Computed values

Formula	Space group	Case	lab value	Functional	Volume [Å³/atom]
Ge2SbAlSe5	P3m1, No. 156	-	-	rev-vdW-DF2	23
Ni2CoFe	Pmm2, No. 25	-	-	DFT (PBE)	11
Zn6B2C3O3	Pmm2, No. 25	-	-	MACE-MPA-0 (machine-learned potential)	12
NbSc2CaO6	R32, No. 155	at 3 gigapascals	-	DFT (PBE)	12
GaN	-	-	volume 11.52 Å³/atom (diffraction)	GFN1-xTB (tight binding)	13
SnPbAs2	R3m, No. 160	-	-	revPBE+D3(BJ)	33
ordered Sn0.25Si0.75O2	Cmmm, No. 65	+1.2% strain applied along the [100] axis	-	rigid-ion Morse (force field)	9
2H beta-GaSe	-	+1.6% isotropic strain within the (0001) plane	unstrained GaSe (P63/mmc): volume 24.13 Å³/atom (diffraction)	r2SCAN+D3(BJ)	25
ordered AlP0.5Sb0.5	R3m, No. 160	at 1 gigapascals	-	PBE+D3	24
TiTaAl2	P3m1	-2.4% biaxial strain in the (0001) plane	-	DFT (PBE)	17
CuAu-ordered Ga0.5Al0.5N	-	+2% isotropic strain within the (001) plane	-	RPBE	12
La2TiVO6	P4/mmm	-	-	MACE-MPA-0 (machine-learned potential)	12